Calculated properties

compound  symmetry  case  theory  remark  result  measured
alpha-SnS  Pnma  -  AM05  -  lowest zone-centre optic mode frequency (negative when imaginary) 36.50 cm⁻¹  -
tetragonal Mg2CdZnO4  I-42m  -  MACE-MPA-0+D3(BJ) (machine-learned potential)  -  lowest zone-centre optic mode frequency (negative when imaginary) 121.4 cm⁻¹  -
hexagonal GaBNAs  P-6m2  (0001) biaxial strain, ε_∥ = -3%, ε_⊥ = 0  r2SCAN+D3(BJ)  -  ΔE vs. the undeformed cell 54.88 meV atom⁻¹; average in-plane stress (tensile positive) -19.51 GPa  -
monoclinic ScNbO4  C2/m  -  r2SCAN meta-GGA  -  lowest zone-centre optic mode frequency (negative when imaginary) 83.51 cm⁻¹  -
Hf2ThO3I6  Cm  -  MACE-MPA-0+D3(BJ) (machine-learned potential)  -  polycrystalline shear modulus in the Voigt-Reuss-Hill approximation 12.28 GPa; E_VRH 33.12 GPa; highest Gamma-point phonon wavenumber of the calculated cell 479.4 cm⁻¹; formation energy referenced to the R3m phases of ThOI2 and HfOI2 35.78 meV atom⁻¹; Poisson's ratio (Hill) 0.348  -
trigonal KMgPCl6  P312  (10-10) plane strained biaxially by +3.6%  DFT-LDA  -  volume per atom 26.3 A^3/atom  -
orthorhombic Rb2K2Sr3CaBi4  Fmm2  -  DFT (PBEsol)  without LO-TO splitting  highest phonon wavenumber at q = 0 (without LO–TO splitting) 173 cm⁻¹  -
Cs3RbI4  Cmmm  on the lattice of Cs3RbBr4  DFT (PBEsol)  -  one-third of the trace of the high-frequency dielectric tensor 3.249; orientationally averaged refractive index in the long-wavelength limit 1.802  -
15R-SiC  -  under uniaxial strain of +1.6% in the [11-20] direction  Tersoff (force field)  -  volume per atom 10.5 A^3/atom  unstrained SiC (P3m1): volume 10.34 Å³/atom (diffraction)
cubic NiAl2  Fm-3m  -  MS-PBEl  -  DOS near E_F (about ±0.4 eV) 0.443 states/eV per atom  -
MgCd4S2Te3  R3m  -  PET-MAD-S 1.6 (machine-learned potential)  -  volume per atom 30.6 A^3/atom  -
Pt2Si2S3O3  Cm  -  HSE06 hybrid DFT  doubtful: it includes the strain energy of another functional's geometry  enthalpy of formation -1.16 eV/atom  -
trigonal Mg4HgZnO6  P-3m1  -  AM05  -  volume per atom 10.3 A^3/atom  -
Sr2AlNbO6  Fm-3m  +1.6% uniaxial strain along [110], other dimensions held  r2SCAN+D3(BJ)-ATM  -  static k value 27.3  unstrained Sr2AlNbO6 (Fm-3m): static permittivity 25 (ceramic, microwave frequency)
Cu2Al2SeS3  C2  +2% uniaxial strain along [010]  B3PW91  -  volume per atom 19.6 A^3/atom  -
Mg4TeSe3  Pm-3m  -  PBEsol+D3(BJ)-ATM  -  computed smallest direct gap 1.256 eV  -
hexagonal SrCuGe  P63/mmc  -  r2SCAN+D3(BJ)-ATM  -  computed band gap E_g 0.00 eV  -
CuAu-type CuGaS2  -  -  OFR2  -  volume per atom 18.3 A^3/atom  CuGaS2 (I-42d): volume 18.75 Å³/atom (diffraction)
tetragonal Li7O2I3  I4/mmm  at the lattice parameters of Li7O2Br3  WC  -  computed band gap E_g 4.30 eV  -
orthorhombic Rb2Ag2TiSe4  C222  -  r2SCAN+rVV10  -  m_e* 0.86 m0  -
trigonal Ru3CuAl2  P3m1  at the lattice parameters of Ag3CuAl2  r2SCAN meta-GGA  -  DOS near E_F (about ±0.2 eV) 0.903 states/eV per atom; free-carrier plasma energy averaged over all directions 3.891 eV; ω_p (basal plane) 4.417 eV; bare c-axis plasma frequency ω_p,c 2.531 eV; ⟨ρλ⟩ (orientational average) 11.33 10⁻¹⁶ Ω m²; basal-plane ρλ 8.481 10⁻¹⁶ Ω m²  -
tetragonal TiSiC2  P-4m2  -  PBEsol+DMFT  -  highest long-lived on-site d-electron moment in the paramagnetic (PM) phase 0.032 Bohr magnetons; largest instantaneous d-shell magnetic moment 1.441 Bohr magnetons  -
tetragonal In2Ga2AlSb5  I-4m2  -  r2SCAN meta-GGA  -  bulk modulus K 49 GPa  -
tetragonal CdSc2S4  P-42m  -  HSE06 hybrid DFT  -  Debye temperature derived from elastic moduli 226.6 K  -